LaRuSn (P4/nmm)
functional: DFT-HSE06
electronic density of states near the Fermi level (within about 0.2 eV): 0.816 states/eV per atom
arithmetic mean of the Voigt and Reuss shear moduli: 34.00 GPa
VRH Young's modulus: 88.16 GPa
C11: 148.9 GPa
C12: 66.49 GPa
C13: 35.14 GPa

NaGaGeBrCl5 (P1)
functional: DFT-PBEsol
theoretical energy band gap: 2.3 eV

K2GaScO4 (P2/m)
functional: vdW-DF3-opt1
theoretical smallest valence-to-conduction band gap at the same k-point: 3.173 eV

Ir2PtZn4 (Cmmm)
functional: DFT-r2SCAN
electron-phonon mass enhancement parameter λ: 0.281
conduction-electron mean free path at 300 K: 12.19 nm

CdSiN2 (I-42d)
functional: BEEF-vdW
theoretical smallest valence-to-conduction band gap at the same k-point: 2.257 eV

MgSO4 (Pmn21)
functional: DFT-PBEsol
remark: without LO-TO splitting
highest Γ-point phonon frequency: 1209 cm-1
experiment: MgSO4 (Pnma): highest zone-centre phonon 1256 cm⁻¹ (powder, Raman spectroscopy)

α-O (C2/m), at 4.5 GPa
functional: HSE06+D3
cell volume per atom: 13 Å³ per atom

Hf2Al (Amm2)
functional: BEEF-vdW
electronic density of states near the Fermi level (within about 0.4 eV): 0.687 states/eV per atom